First-principles data

Task: estimate the r2SCAN+SOC result for Zr3Mo13 (space group Amm2).
Answer: density of states within about 0.4 eV of the Fermi energy 0.635 states/eV per atom

Task: estimate the DFT (LDA) result for AlAg$_3$Co$_4$ (space group Cm).
Answer: magnetization M 0.66 μ_B/atom

Q: What does HISS give for Rh$_2$NbZr$_2$ (space group Immm)?
A: The K$_0$ is 178 GPa.

Q: What does DFT-PBEsol give for Al$_5$In$_2$P$_3$As$_4$ (space group R3m)?
A: The m$_h$* (harmonic average over directions) is 0.239 m_0.

Task: estimate the DFT-PBEsol result for VO$_2$ (space group Pnnm) (in the unit cell of MnO$_2$).
Answer: density of states within about 0.2 eV of the Fermi energy 0.498 states/eV per atom, spin polarisation in the vicinity of the Fermi level 88.04 % and highest spin moment of any atom 1.015 μB

Q: What does rVV10 give for C$_{18}$H$_{10}$Cl$_2$O$_2$S$_2$ (space group P-1) (uniaxial strain ε = -1.2% along [100]) (remark: doubtful)?
A: The m$_h$* (harmonic average over directions) is 7.014 m_0.

Q: What does hybrid DFT (HSE06) give for Cs5AuO2S (space group P4/mmm)?
A: The enthalpy of formation is -0.99 eV/atom.

Q: What does r2SCAN+D3(BJ) give for C$_{10}$H$_2$CuF$_{12}$O$_4$ (space group P-1) (at 2 gigapascals)?
A: The V/N is 10.2 Å^3/atom.
Experimentally, C10H2CuF12O4 (P-1) at ambient pressure has a volume of 12.02 Å³/atom (100 K, diffraction).

Q: What does DFT (r2SCAN) give for Co$_5$Cu (space group Cmmm) ((100) in-plane biaxial strain of +1.5%)?
A: The distance from cobalt to the furthest atom in its first coordination sphere is 2.552 Å and the perpendicular strain ε$_⊥$ along the (100) normal is -1.770 %.

Q: What does DFT-PBEsol give for PuRuB4 (space group Cmmm) (+2% uniaxial strain along [010]) (remark: not the ground state)?
A: The lattice parameter a is 7.307 Å, the b-axis length is 9.558 Å, the unit cell dimension c is 3.450 Å, the ρ$_{calc}$ is 10.71 g cm⁻³, the mean nearest-neighbour (NN) spacing is 1.985 Å and the smallest first-neighbour distance of boron is 1.749 Å.

Task: estimate the DFT (r2SCAN) result for ordered ZnTe0.25S0.25Se0.5 (space group Cm) (+1.2% [010] uniaxial strain).
Answer: lattice parameter a 13.22 Å, b-axis length 8.163 Å, unit cell dimension c 9.581 Å, ρ$_{calc}$ 5.136 g cm⁻³, mean nearest-neighbour (NN) spacing 2.419 Å and smallest first-neighbour distance of selenium 2.425 Å

Q: What does hybrid DFT (HSE06) give for ZnSn$_2$PbTe$_4$ (space group P2/m)?
A: The computed band gap E$_g$ is 0.00 eV.